Calculated properties

## ThSn2 (space group Cmcm, no. 63)
r2SCAN results
DOS at the Fermi level: 0.35 per eV per atom

## gamma-boron
HSE06 results
computed E_g^dir: 2.39 eV
computed E_g (with SOC): 2.21 eV
measured: band gap = 2.1 eV (near-infrared and optical absorption edge), band gap = 2.1 eV (γ (orthorhombic))

## C10H18O4 (space group P-1, no. 2)
r2SCAN+rVV10 results
E_form: -0.37 eV atom⁻¹

## Ba4Mn3ZrO12 (space group R-3m)
r2SCAN+U results
net spin moment: 0.00 μB/atom

## RbNaZrO3 (space group C2/c, no. 15)
r2SCAN results
V_zz at the Rb nucleus: 7.77 ×10²¹ V/m²
EFG asymmetry parameter η at the Rb site: 0.10
abs(C_Q) for Rb: 25.1 MHz
Rb NQR frequency ν_NQR (highest line): 12.6 MHz
V_zz at the Na nucleus: -0.34 ×10²¹ V/m²
EFG asymmetry parameter η at the Na site: 0.74

## Au2Zn3Al (space group Cmcm, no. 63)
r2SCAN results
ε_2^inter(0.5 eV): 59
ε_2^inter(0.75 eV): 50
ε_2^inter(1 eV): 34
ε_2^inter(1.25 eV): 22
ε_2^inter(1.5 eV): 18
ε_2^inter(2 eV): 16

## SrAg2TiS4 (space group I222)
r2SCAN results
⟨q_Bader⟩(Ag): 0.40 e
⟨q_Bader⟩(Sr): 1.60 e
⟨q_Bader⟩(Ti): 1.80 e
⟨q_Bader⟩(S): -1.05 e

## VCo3In2 (space group P4/mmm, no. 123)
r2SCAN results
ε_2^inter(0.5 eV): 27
ε_2^inter(0.75 eV): 41
ε_2^inter(1 eV): 38
ε_2^inter(1.25 eV): 36
ε_2^inter(1.5 eV): 28
ε_2^inter(2 eV): 23

## YZr4Ir5 (space group P4/mmm, no. 123)
r2SCAN results
volume: 18.4 Å³/atom

## Rb2Cu2ThSe4 (space group C2/m, no. 12)
r2SCAN+rVV10 results
volume: 26.6 Å³/atom

## K3Ru2O6 (space group R3, no. 146)
r2SCAN shifted to the HSE06 gap results
refractive index extrapolated to infinite wavelength: 2.46
clamped-ion dielectric permittivity ε(∞): 6.06
optical anisotropy Δn in the long-wavelength limit: 1.273
birefringence Δn at 589 nm: 0.629
direct optical absorption onset E_onset at 1 μm⁻¹: 1.73 eV
computed absorption threshold measured from the band-gap energy: 0.02 eV

## Ba2Mn(AsO4)2 (space group P-1, no. 2)
r2SCAN+U results
maximum integrated spin magnetization within an atomic sphere: 4.17 μB

## Tl3Bi2CrSe6 (space group C2/m)
r2SCAN+rVV10 results
average electron effective mass: 0.42 m₀

## FrCuScF6 (space group Imma, no. 74)
r2SCAN results
net spin moment: 0.00 μB/atom

## Mg2AgAu2 (space group C2/m, no. 12)
r2SCAN results
computed band gap E_g: 0.00 eV

## Ca4IrZn (space group C2/c, no. 15)
r2SCAN results
volume: 28.9 Å³/atom

## Li3Ni3Sn2 (space group R3m)
r2SCAN results
volume: 13.7 Å³/atom

## RbTlB2Br8 (space group R-3, no. 148)
r2SCAN+rVV10 results
hole effective mass in the ab plane: 5.7 m₀
hole effective mass along c: 2.9 m₀

## CaRh3GaGe (space group P-6m2, no. 187)
r2SCAN results
V_zz at the Ca nucleus: 1.14 ×10²¹ V/m²
EFG asymmetry parameter η at the Ca site: 0.00
abs(C_Q) for Ca: 1.12 MHz
Ca NQR frequency ν_NQR (highest line): 0.240 MHz
V_zz at the Rh nucleus: 7.71 ×10²¹ V/m²
EFG asymmetry parameter η at the Rh site: 0.28

## La3Co4Sn13 (space group Pm-3n)
r2SCAN results
computed E_g (with SOC): 0.00 eV
measured: band gap = 0 eV (cP40 (Pr3Rh4Sn13 type), a metal, no gap)

## Rb4PbO4 (space group P-1, no. 2)
r2SCAN results
oxygen 2p occupation number per atom: 5.1
mean energy of the filled oxygen 2p states measured from the valence band edge: -0.66 eV

## pyrite-type palladium diantimonide
r2SCAN results
abs(C_Q) for Sb: 64.8 MHz
Sb NQR frequency ν_NQR (highest line): 19.4 MHz

## Mg5Ru (space group C2/m)
r2SCAN results
ε_2^inter(3 eV): 15
ε_2^inter(5 eV): 3.4

## La4Sn2C (space group I4/mmm)
r2SCAN results
computed E_g (with SOC): 0.00 eV